First-principles data

[vdW-DF-cx] WSSe [P-3m1], sheet, 4 layers: electron affinity = 3.8 eV
[PBEsol] AsIn5N2P2 [I-4m2, no. 119], (100) surface, 5.9 Å film: electron affinity = 4.7 eV
[PBEsol] LiSbSr [Pnma, no. 62], (010) surface, 9.5 Å film: electron affinity = 1.9 eV
[r2SCAN] T2-Al2C2Mg, (10-11) surface, 10.5 Å film: electron affinity = 1.8 eV
[HSE06@PBE] baddeleyite-type HfO2, (001) surface, 10.3 Å film: electron affinity = 2.8 eV; vs lab value: HfO2 (phase not stated): electron affinity = 2.5 eV
[PBEsol] Mg2PCl [P-6m2], (11-20) surface, 13.4 Å film: electron affinity = 3.5 eV
[HSE06@PBE] InGaAlAs3 [P3m1], (11-20) surface, 8.3 Å film: electron affinity = 3.7 eV
[PBE] SbScTe3, nanosheet (remark: doubtful): electron affinity = 3.5 eV
[AM05] Ba2LaNbO6 [C2/m, no. 12], (010) surface, 12.3 Å film: electron affinity = 1.7 eV
[PBEsol] InN, (110)-cut slab, about 11 Å thick, with Sc for the outermost In: electron affinity = 2.9 eV
[PBE+D3(BJ)] cristobalite-type GeO2 [P4_12_12, no. 92], (001) surface, 5.4 Å film: electron affinity = 5.6 eV
[rev-vdW-DF2] Ge2Sb4SeTe7 [Cm], sheet, 1 layer (remark: doubtful): electron affinity = 4.3 eV
[PBE] ordered Al0.25Ga0.75N [Cm, no. 8], (010) surface, 8.0 Å film: electron affinity = 3.9 eV
[LDA] 2H β-GaSe, nanosheet, 2 layers: electron affinity = 4.4 eV; vs lab value: GaSe (phase not stated): electron affinity = 3.35 eV
[PBEsol] ordered Na0.5Li0.5Cl [R-3m, no. 166], (11-20) surface, 5.6 Å film: electron affinity = 1.8 eV
[PBEsol+D3(BJ)] BiSbSe3 [Pnma], (100) surface, 11.6 Å film (remark: doubtful: the k-points may have missed a band edge, or a crossing of bands): electron affinity = 4.3 eV
[AM05] GaS, nanosheet, under +1.2% of biaxial strain in its plane: electron affinity = 3.8 eV
[rVV10] PbS2Sn [Amm2, no. 38], (010) surface, 8.1 Å film: electron affinity = 4.3 eV
[HSE06@PBE] rhombohedral GeSe [R3m, no. 160], nanosheet, 2 layers (remark: doubtful): electron affinity = 4.3 eV; vs lab value: GeSe (Pnma): electron affinity = 4.27 eV (ionisation energy less the band gap)
[r2SCAN] Ba2CaMoO6 [Fm-3m], (110) surface, 6.0 Å film: electron affinity = 2.1 eV
[LDA] ordered GaSe0.5S0.5 [P3m1, no. 156], nanosheet, 2 layers: electron affinity = 3.9 eV
[LDA] CaMgS2 [R-3m, no. 166], (10-10) surface, 4.5 Å film: electron affinity = 2.7 eV
[r2SCAN+D3(BJ)-ATM] In3TeSeS [Cm], sheet, 3 layers (remark: doubtful): electron affinity = 4.4 eV
[r2SCAN+D3(BJ)] orpiment (As2S3) [P2_1/c, no. 14], nanosheet, 1 layer: electron affinity = 3.6 eV
[r2SCAN] ordered Sc0.8In0.2N [C2/m, no. 12], (100) surface, 13.8 Å film: electron affinity = 3.3 eV
[PBEsol] PbSb2Te4, nanosheet: electron affinity = 4.3 eV
[PBE0@PBE] ordered Cd0.5Zn0.5Cl2 [P2/m, no. 10], nanosheet, 3 layers: electron affinity = 3.2 eV
[PBEsol] MgSe, (11-20)-cut slab, about 8 Å thick, with Te for the outermost Se: electron affinity = 3.4 eV
[WC] Bi2Se2Te, sheet: electron affinity = 5.0 eV
[HSE06@PBE] ordered Sn0.5Si0.5O2 [P-42_1m, no. 113], (100) surface, 6.7 Å film: electron affinity = 5.4 eV
[LDA] GaAlAs2 [C2], (100) surface, 20.3 Å film: electron affinity = 4.2 eV
[PBE] ordered Ge0.5Si0.5O2 [Cmmm, no. 65], (010) surface, 12.3 Å film: electron affinity = 6.0 eV